Computed values

compound & symmetry & case & experimental value & functional & remark & highest phonon wavenumber at q = 0 (without LO–TO splitting) [cm-1] \\
\hline
Cd3SSeTe & P3m1 & -1.5% biaxial strain in the (0001) plane & - & Stillinger-Weber (force field) & without LO-TO splitting & 357 \\
Ag4 Br5 Na1 & No. 12 & - & - & MACE-MPA-0 (machine-learned potential) & without LO-TO splitting & 143 \\
Au2 Pb1 & No. 227 & +1.6% biaxial strain in the (001) plane & - & DFT-LDA & doubtful: the k-mesh, or the interpolation on it, may be too coarse; without LO-TO splitting & 194 \\
Mo1 Se4 W1 & No. 187 & - & - & r²SCAN+rVV10 & without LO-TO splitting & 354 \\
Pd2 Si2 Th1 & No. 139 & +1.6% biaxial strain in the (001) plane & - & SevenNet-l3i5 (machine-learned potential) & without LO-TO splitting & 408 \\
Co3PdSi4 & R3 & - & - & GFN1-xTB (tight binding) & without LO-TO splitting & 380 \\
titanium nitride (TiN) & - & on the lattice of ZrN & - & GGA-PBE & without LO-TO splitting & 238 \\
Ga3 In5 Pd4 & No. 215 & - & - & MACE-MPA-0 (machine-learned potential) & without LO-TO splitting & 175 \\
aluminum thiophosphate (AlPS$_{4}$) & No. 112 & +3% biaxial strain in the (001) plane, other dimensions held & - & rev-vdW-DF2 & without LO-TO splitting & 551 \\
F4 Fe1 Mn1 & No. 65 & - & - & SevenNet-0 (machine-learned potential) & without LO-TO splitting & 417 \\
Ga1 In1 S2 & No. 186 & on the lattice of InGaSe2 & - & PET-OMAD-S+D3(BJ) (machine-learned potential) & without LO-TO splitting & 301 \\
C3 Hf2 N1 Zr2 & No. 166 & - & - & PET-OMat-S (machine-learned potential) & without LO-TO splitting & 667 \\
In6 La1 Li1 & No. 123 & +2% uniaxial strain along [110] & - & MACE-MPA-0 (machine-learned potential) & without LO-TO splitting & 217 \\
willemite-II silicon nitride & - & at 12 GPa & Si3N4 (beta, P63/m) at ambient pressure: highest zone-centre phonon = 1045 cm⁻¹ (ceramic, 300 K, micro-Raman) & GGA-PBEsol & without LO-TO splitting & 971 \\
cubic TiS2 & Fd-3m & - & - & PET-OMAD-S (machine-learned potential) & without LO-TO splitting & 367 \\
K1 Li1 Se1 & No. 129 & +1.6% uniaxial strain along [100] & - & PBE+D4 & without LO-TO splitting & 365 \\
wurtzite indium antimonide & - & -1.5% biaxial strain in the (0001) plane & unstrained InSb (zincblende, F-43m): highest zone-centre phonon = 179.6 cm⁻¹ (300 K, polarized micro-Raman) & DFT-LDA & without LO-TO splitting & 191 \\
Ca1 In2 O6 Zr1 & No. 155 & - & - & MACE-MPA-0 (machine-learned potential) & without LO-TO splitting & 624 \\
lithium indium tungstate (LiInW$_{2}$O$_{8}$) & No. 3 & - & - & PET-OMAD-S+D3(BJ) (machine-learned potential) & without LO-TO splitting & 903 \\
I1 K10 N3 & No. 187 & - & - & PET-OMAD-S (machine-learned potential) & without LO-TO splitting & 266 \\
C1 N1 Ti2 & No. 166 & - & - & GGA-PBEsol & without LO-TO splitting & 713 \\
Al1 N2 Sc1 & No. 123 & at 6 GPa & - & SevenNet-0 (machine-learned potential) & without LO-TO splitting & 671 \\
δ-titanium hydride & - & -1.5% biaxial strain in the (110) plane & - & GGA-PBE & without LO-TO splitting & 1334 \\
As1 Ga1 In1 N1 & No. 25 & - & - & PET-OMat-S (machine-learned potential) & without LO-TO splitting & 424 \\